Simulation summary

Calculations on tetragonal Bi₂NiRuTi₂ [I-42d, no. 122] with SevenNet-0 (machine-learned potential) yield an elastic constant C44 of 10.95 GPa, a Poisson's ratio (Voigt–Reuss–Hill average) of 0.432, a longitudinal sound velocity vl (polycrystalline) of 3.608 km/s, a polycrystalline shear wave velocity of 1.250 km/s and a Debye temperature derived from elastic moduli of 156.5 K.
Calculations on hexagonal AgSrAs [P-6m2, no. 187] with PET-MAD-S 1.6 (machine-learned potential) yield an elastic constant C44 of 21.24 GPa, a Poisson's ratio (Voigt–Reuss–Hill average) of 0.257, a longitudinal sound velocity vl (polycrystalline) of 3.950 km/s, a polycrystalline shear wave velocity of 2.259 km/s and a Debye temperature derived from elastic moduli of 254.7 K. Measurements on AgSrAs (P63/mmc) find a Debye temperature of 220 K (single crystal, calorimetric, low-temperature Cp/T fit with T^3 and T^5 terms).
With SevenNet-l3i5 (machine-learned potential), we obtain for tetragonal SbB₄N₅ [I-4, no. 82] (remark: doubtful: the cell is unstable against strain in DFT) an elastic constant C44 of 183.1 GPa, a Poisson's ratio (Voigt–Reuss–Hill average) of 0.296, a longitudinal sound velocity vl (polycrystalline) of 10.22 km/s, a polycrystalline shear wave velocity of 5.503 km/s and a Debye temperature derived from elastic moduli of 936.0 K.
With PET-MAD-S 1.6 (machine-learned potential), we obtain for Pb5CdSe3S3 [P4/mmm] an elastic constant C44 of 12.36 GPa, a Poisson's ratio (Voigt–Reuss–Hill average) of 0.300, a longitudinal sound velocity vl (polycrystalline) of 3.318 km/s, a polycrystalline shear wave velocity of 1.773 km/s and a Debye temperature derived from elastic moduli of 196.1 K.
With PET-OMat-S (machine-learned potential), we obtain for rhombohedral ZnPd₂CoSc₄ [R-3m, no. 166] an elastic constant C44 of 35.27 GPa, a Poisson's ratio (Voigt–Reuss–Hill average) of 0.332, a longitudinal sound velocity vl (polycrystalline) of 4.937 km/s, a polycrystalline shear wave velocity of 2.475 km/s and a Debye temperature derived from elastic moduli of 317.4 K.
With PET-OMAD-S (machine-learned potential), we obtain for tetragonal InCu₃Au₄ [I4/mmm, no. 139] an elastic constant C44 of 47.59 GPa, a Poisson's ratio (Voigt–Reuss–Hill average) of 0.426, a longitudinal sound velocity vl (polycrystalline) of 3.372 km/s, a polycrystalline shear wave velocity of 1.211 km/s and a Debye temperature derived from elastic moduli of 164.9 K.
Calculations on hexagonal Sn₂InLa₆ [P-62m, no. 189] with PET-OMat-S (machine-learned potential) yield an elastic constant C44 of 20.35 GPa, a Poisson's ratio (Voigt–Reuss–Hill average) of 0.359, a longitudinal sound velocity vl (polycrystalline) of 2.874 km/s, a polycrystalline shear wave velocity of 1.349 km/s and a Debye temperature derived from elastic moduli of 139.6 K.
With SevenNet-0 (machine-learned potential), we obtain for trigonal BiPtBaO₆ [P312, no. 149] an elastic constant C44 of 30.63 GPa, a Poisson's ratio (Voigt–Reuss–Hill average) of 0.337, a longitudinal sound velocity vl (polycrystalline) of 4.175 km/s, a polycrystalline shear wave velocity of 2.069 km/s and a Debye temperature derived from elastic moduli of 268.7 K.
Calculations on rhombohedral Sn₂Ge₅Te₇ [R-3m, no. 166] with PET-OMAD-S (machine-learned potential) yield an elastic constant C44 of 51.31 GPa, a Poisson's ratio (Voigt–Reuss–Hill average) of 0.254, a longitudinal sound velocity vl (polycrystalline) of 3.655 km/s, a polycrystalline shear wave velocity of 2.098 km/s and a Debye temperature derived from elastic moduli of 231.1 K.
With DFT (PBEsol), we obtain for trigonal Cd₂MgO₃ [P3m1, no. 156] an elastic constant C44 of 19.09 GPa, a Poisson's ratio (Voigt–Reuss–Hill average) of 0.409, a longitudinal sound velocity vl (polycrystalline) of 4.901 km/s, a polycrystalline shear wave velocity of 1.927 km/s and a Debye temperature derived from elastic moduli of 265.4 K.
Calculations on Mn3SnGe2 [P6/mmm] with DFT (PBEsol) yield an elastic constant C44 of 79.42 GPa, a Poisson's ratio (Voigt–Reuss–Hill average) of 0.243, a longitudinal sound velocity vl (polycrystalline) of 5.822 km/s, a polycrystalline shear wave velocity of 3.390 km/s and a Debye temperature derived from elastic moduli of 449.9 K.
With SG4, we obtain for trigonal Al₃In₃As₂Sb₄ [P3m1, no. 156] an elastic constant C44 of 19.91 GPa, a Poisson's ratio (Voigt–Reuss–Hill average) of 0.302, a Vickers hardness predicted by an empirical model of 3.633 GPa, a longitudinal sound velocity vl (polycrystalline) of 4.130 km/s, a polycrystalline shear wave velocity of 2.201 km/s and a Debye temperature derived from elastic moduli of 236.7 K.
With PET-MAD-S 1.6 (machine-learned potential), we obtain for tetragonal CdK₂SiTe₄ [I-42m, no. 121] an elastic constant C44 of 9.30 GPa, a Poisson's ratio (Voigt–Reuss–Hill average) of 0.258, a longitudinal sound velocity vl (polycrystalline) of 2.769 km/s, a polycrystalline shear wave velocity of 1.581 km/s and a Debye temperature derived from elastic moduli of 162.6 K.
Calculations on trigonal Tl₂Te [P-3m1, no. 164] with DFT-LDA yield an elastic constant C44 of 25.95 GPa, a Poisson's ratio (Voigt–Reuss–Hill average) of 0.296, a longitudinal sound velocity vl (polycrystalline) of 2.252 km/s, a polycrystalline shear wave velocity of 1.212 km/s and a Debye temperature derived from elastic moduli of 126.6 K.
Calculations on ZrOs2Sn [Fm-3m] with DFT (PBEsol) yield an elastic constant C44 of 123.6 GPa, a Poisson's ratio (Voigt–Reuss–Hill average) of 0.288, a longitudinal sound velocity vl (polycrystalline) of 5.156 km/s, a polycrystalline shear wave velocity of 2.811 km/s and a Debye temperature derived from elastic moduli of 365.8 K.
Calculations on tetragonal AlPd₆Ta [P4/mmm, no. 123] with PET-OMat-S (machine-learned potential) yield an elastic constant C44 of 96.23 GPa, a Poisson's ratio (Voigt–Reuss–Hill average) of 0.295, a longitudinal sound velocity vl (polycrystalline) of 4.911 km/s, a polycrystalline shear wave velocity of 2.646 km/s and a Debye temperature derived from elastic moduli of 354.9 K.
Calculations on tetragonal Al₅Ir₄Mn [P4/mmm, no. 123] with SevenNet-0 (machine-learned potential) yield an elastic constant C44 of 41.00 GPa, a Poisson's ratio (Voigt–Reuss–Hill average) of 0.408, a longitudinal sound velocity vl (polycrystalline) of 4.047 km/s, a polycrystalline shear wave velocity of 1.599 km/s and a Debye temperature derived from elastic moduli of 225.8 K.
With PET-OMat-S (machine-learned potential), we obtain for tetragonal Al₄Ni₂PtIr [I4mm, no. 107] an elastic constant C44 of 102.1 GPa, a Poisson's ratio (Voigt–Reuss–Hill average) of 0.360, a longitudinal sound velocity vl (polycrystalline) of 5.109 km/s, a polycrystalline shear wave velocity of 2.390 km/s and a Debye temperature derived from elastic moduli of 338.1 K.
Calculations on tetragonal Zn₂Hg₂SeTe₃ [P-4m2, no. 115] with DFT (PBEsol) yield an elastic constant C44 of 25.02 GPa, a Poisson's ratio (Voigt–Reuss–Hill average) of 0.336, a longitudinal sound velocity vl (polycrystalline) of 3.219 km/s, a polycrystalline shear wave velocity of 1.601 km/s and a Debye temperature derived from elastic moduli of 172.8 K.
Calculations on LiRuC2O6 [R-3] with r2SCAN meta-GGA yield an elastic constant C44 of 35.59 GPa, a max. atomic spin moment ms of 0.720 μB, a Poisson's ratio (Voigt–Reuss–Hill average) of 0.269, a longitudinal sound velocity vl (polycrystalline) of 6.116 km/s, a polycrystalline shear wave velocity of 3.439 km/s and a Debye temperature derived from elastic moduli of 543.5 K.
With SevenNet-0 (machine-learned potential), we obtain for tetragonal CuRh₃Cr₂ [P4/mmm, no. 123] an elastic constant C44 of 85.22 GPa, a Poisson's ratio (Voigt–Reuss–Hill average) of 0.415, a longitudinal sound velocity vl (polycrystalline) of 5.227 km/s, a polycrystalline shear wave velocity of 1.990 km/s and a Debye temperature derived from elastic moduli of 284.4 K.
With MACE-MPA-0 (machine-learned potential), we obtain for trigonal Hg₃Zn₃S₄Te₂ [P3m1, no. 156] an elastic constant C44 of 9.79 GPa, a Poisson's ratio (Voigt–Reuss–Hill average) of 0.388, a longitudinal sound velocity vl (polycrystalline) of 2.928 km/s, a polycrystalline shear wave velocity of 1.255 km/s and a Debye temperature derived from elastic moduli of 141.6 K.
With PET-OMAD-S (machine-learned potential), we obtain for tetragonal Bi₂CdSrRb₂ [P-4m2, no. 115] an elastic constant C44 of 6.94 GPa, a Poisson's ratio (Voigt–Reuss–Hill average) of 0.268, a longitudinal sound velocity vl (polycrystalline) of 2.285 km/s, a polycrystalline shear wave velocity of 1.287 km/s and a Debye temperature derived from elastic moduli of 125.2 K.
Calculations on Yb2NiPdSb2 [P-4m2] with SevenNet-l3i5 (machine-learned potential) yield an elastic constant C44 of 14.96 GPa, a Poisson's ratio (Voigt–Reuss–Hill average) of 0.359, a longitudinal sound velocity vl (polycrystalline) of 3.271 km/s, a polycrystalline shear wave velocity of 1.533 km/s and a Debye temperature derived from elastic moduli of 180.5 K.